DFT results

Si4H8N2S2 (space group No. 15), -2% biaxial strain in the (100) plane | HSE06 | theoretical direct band gap 4.837 eV
Xe (space group Im-3m), at 4 GPa | HISS | theoretical direct band gap 8.106 eV [experiment: Xe (fcc, Fm-3m) at ambient pressure: band gap = 9.3 eV]
AgY3As2Te2 (space group No. 115) | HSE06 | theoretical direct band gap 1.912 eV
Al6GaP4As3 (space group No. 160) | HSE06 | theoretical direct band gap 2.621 eV
CdPb4Se3Te2 (space group No. 8), on the lattice of CdHg4Se3Te2 | BEEF-vdW | theoretical direct band gap 1.091 eV
Cs2LiYI6 (space group No. 225), +2% uniaxial strain along [110] | WC | theoretical direct band gap 2.923 eV
CaCd2P2 (space group No. 164), +2% biaxial strain in the (0001) plane, other dimensions held | GGA-PBEsol | theoretical direct band gap 0.773 eV [experiment: unstrained CaCd2P2 (P-3m1): band gap = 1.58 eV (powder, photoluminescence)]
MgHg3S4 (space group No. 160), on the lattice of MgCd3S4 | HSE06 | theoretical direct band gap 0.999 eV
Ge2SnS3 (space group No. 164) | BEEF-vdW (remark: doubtful: the gap is so narrow that the bands may be crossed or inverted) | theoretical direct band gap 0.029 eV
CaNa2Se2 (space group No. 164), on the lattice of CaAg2Se2 | revM06 | theoretical direct band gap 5.163 eV
tetrapotassium cadmium hexachloride (K4CdCl6) (space group No. 167), +3% biaxial strain in the (0001) plane, other dimensions held | evGW0@r2SCAN | theoretical direct band gap 7.277 eV
anatase (titanium(IV) oxide) | PBE0 | theoretical direct band gap 4.790 eV [experiment: smallest direct gap = 3.5 eV (anatase)]
Cd2Zn3STe4 (space group No. 160), +2.25% shear strain between [1-100] and [11-20] | HSE06 | theoretical direct band gap 1.025 eV | energy difference ΔE with respect to the unstrained lattice 0.489 meV atom⁻¹ | shear stress τ 0.420 GPa
CsRbLa2O4 (space group No. 187), -3% uniaxial strain along [1-100] | LAK | theoretical direct band gap 3.472 eV
In4AlP2As3 (space group No. 160) | SCAN | theoretical direct band gap 0.446 eV
MgHg2Zn3S6 (space group Pmm2), at 2 GPa | HSE06 | theoretical direct band gap 2.084 eV